Calculated properties

compound & space group & system & method & remark & calculated E_g [eV] & measured \\
\hline
PtPdIr₆Si₄ & Pm & - & DFT (PBEsol) & - & 0.00 & - \\
ZnAg₂Mn₂O₆ & R3̄ & - & PBEsol+DMFT & - & 2.06 & - \\
VCrO₂ & R3̄m & spins parallel & HSE06 hybrid DFT & - & 0.00 & - \\
MgAg2SnSe4 & I-42m & -1.5% biaxial strain in the (110) plane & TPSSh & - & 0.84 & - \\
Li₂HgSiS₃Se & Cm & - & GW (G0W0@PBE) & - & 2.81 & - \\
K6AsBi & P-6m2 & -0.5% biaxial strain in the (10-10) plane & WC & doubtful: the gap is so narrow that the bands may be crossed or inverted & 0.12 & - \\
YNiCu & Pmma & +2% biaxial strain in the (100) plane & r²SCAN+rVV10 & - & 0.00 & - \\
GdBi₂O₄Cl & P4/mmm & -3% biaxial strain in the (001) plane & HSE06 hybrid DFT & - & 2.73 & unstrained GdBi2O4Cl (P4/mmm): band gap 2.34 eV (powder, diffuse reflectance) \\
SnH₈ & I4̄m2 & at 1 GPa & HSE06+D3 & - & 6.58 & - \\
WAlO₄ & Cmmm & +0.75% biaxial strain in the (001) plane & HSE06 hybrid DFT & - & 0.00 & - \\
Pb₂H₃Br & P3̄m1 & - & HSE06 hybrid DFT & - & 0.23 & - \\
TiNb4C4 & I4/m & +1% uniaxial strain along [110] & HLE17 & - & 0.00 & - \\
RePd₆Au₂ & C2/m & +1% biaxial strain in the (010) plane & r2SCAN meta-GGA & - & 0.00 & - \\
SrBi₂O₄ & C2/m & - & HSE06+D3 & - & 3.96 & - \\
Hf₄TiMo & Amm2 & - & HSE06 hybrid DFT & - & 0.00 & - \\
orthorhombic-I ZrO2 & Pbca & -1.6% biaxial strain in the (001) plane & GW (G0W0@HSE06) & - & 5.92 & unstrained ZrO2 (P21/c): band gap 5.5 eV \\